First-principles data

* CaNbN₂ (R3̄m, rhombohedral): PBEsol with the coupling to phonons linear specific heat coefficient 7.91 mJ/(mol K²)
* IBr₂Cl (Pmma, orthorhombic): rev-vdW-DF2 formation energy per atom -0.1 eV/atom
* LiBO₂ (Pna2₁, orthorhombic): HSE06 hybrid DFT calculated energy gap 10.0 eV [experimental value: LiBO2 (P21/c): optical gap = 7.56 eV (vacuum-UV transmission cutoff)]
* BaZn₁₃ (Fm3̄c, cubic): r2SCAN meta-GGA net magnetization 0.0 μB/atom
* ScHfTi₂N₄ (R3m, rhombohedral): r2SCAN meta-GGA hyperbolic window width ΔE 0.00 eV, C* 18, color coordinate L* 63, a* (redness/greenness) 14, CIE b* 12, lowest plasma energy E_p over electric-field directions 3.65 eV
* GaOBr (Pmmn, orthorhombic): HSE06 hybrid DFT calculated direct gap E_g^dir 4.18 eV
* InGa3SeS3 (P3m1): vdW-DF-cx net magnetization 0.0 μB/atom
* LiSrH2I (P4mm): r2SCAN meta-GGA average volume per atom 22 Å3/atom
* Bi₂Pd₂O₇ (Fd3̄m, cubic): r2SCAN meta-GGA net magnetization 0.0 μB/atom
* Sc₂Pt₂SnTe (P4̄m2, tetragonal): r2SCAN meta-GGA electron density-of-states effective mass 1.63 m_e, electron effective mass in the lightest direction 0.55 m_e, maximum directional electron effective mass 9.66 m_e, energy of the next band above the CBM at the same k-point, relative to the CBM 0.05 eV, valence-band DOS effective mass 1.30 m_e, hole effective mass in the lightest direction 0.42 m_e
* InGa₃AsP₃ (Cm, monoclinic): r2SCAN+rVV10 net magnetization 0.0 μB/atom
* NaIrO₃ (R3̄c, rhombohedral): r2SCAN meta-GGA (remark: the magnetic order is undecided) maximum magnetic moment on an individual atom 0.48 Bohr magnetons, saturation magnetization 0.00 T, spin polarization ratio at the Fermi energy (absolute value) 0.0 %